Calculated properties

r2SCAN meta-GGA run on cubic boron phosphide, Mn-on-B substitution, site fraction 1/27 finished: computed width of the largest electronic gap close to E_F = 0.833 eV, computed energy gap between occupied and unoccupied states = 0.833 eV [observed: undoped BP (F-43m): band gap 2.1 eV]
r2SCAN meta-GGA run on LiTaRuSi (F-43m), (110) surface, 14.8 Å film finished: E_surf = 2.30 J m⁻²
DFT (PBEsol) run on Mg2Pd2In3 (C2/m, monoclinic) finished: compression modulus = 79 GPa
DFT (PBEsol) run on MnFe5Co2(010) surface (Cmm2, orthorhombic), thickness t = 3.9 Å (remark: doubtful) finished: net magnetic moment μ = 1.95 μ_B/atom
PET-OMat-S (machine-learned potential) run on TaNb2W2Mo (Cmmm, orthorhombic) finished: lowest optical phonon frequency at Γ (imaginary shown as negative) = 55.58 cm⁻¹
DFT-LDA run on Ti2FeIn, (110) film, film thickness ~8 Å, plane indexed on the ordered lattice finished: DOS within ~0.2 eV of E_F = 0.955 states/eV per atom
B1WC run on ordered In0.5Al0.5P0.5As0.5 (Pmm2, orthorhombic), neutral As on the In site (next to 2 As and 2 P), periodic cell with 32 atoms finished: computed width of the largest electronic gap close to E_F = 0.869 eV, computed energy gap between occupied and unoccupied states = 0.869 eV
HSEsol run on NpSeO5, sheet finished: electron affinity χ = 4.61 eV
r2SCAN meta-GGA run on α-CsReO4 (I41/amd), (001) surface, 11.0 Å film finished: valence band maximum below the vacuum level = 7.72 eV
DFT-LDA run on Ti2C (Pnma), (100) surface, 9.9 Å film (remark: doubtful: it includes the strain energy of another functional's geometry) finished: E_surf = 3.07 J m⁻²
r²SCAN+D3(BJ)-ATM run on Cu2CdSnTe4 (I-42m, tetragonal), Se-on-Te substitution, site fraction 1/16 finished: ΔE_sub = -0.28 eV
DFT-LDA run on Mn2GeSe4 (I-42m), (101) surface, 5.1 Å film (remark: not the ground state) finished: net magnetic moment μ = 1.41 μ_B/atom
PBEsol+DMFT run on V3Pd2 (I4/mmm), Ta substituting for V (13-fold site), 1 in 15 finished: largest local d moment surviving at long times in the paramagnet = 0.284 μB, largest instantaneous d-shell magnetic moment = 1.940 μB
DFT (PBEsol) run on HfTaNi6 (P-6m2, hexagonal), neutral Ni vacancy (site 1 of 2), 24-atom cell, μ_i = μ_i(pure element) finished: ΔE_f = 1.91 eV
vdW-DF run on CdO (cadmium(II) oxide) (P3m1, trigonal), In-on-Cd substitution (site 2 of 6), site fraction 1/24 (remark: doubtful: it includes the strain energy of another functional's geometry) finished: ΔE_sub = -0.86 eV
DFT (PBEsol) run on Ta6W5Ru (Immm, orthorhombic), neutral W vacancy (site 1 of 3), periodic cell with 24 atoms (remark: doubtful: it relaxed to a cell whose proportions differ from the given one's by over 8%) finished: DOS within ~0.4 eV of E_F = 0.665 states/eV per atom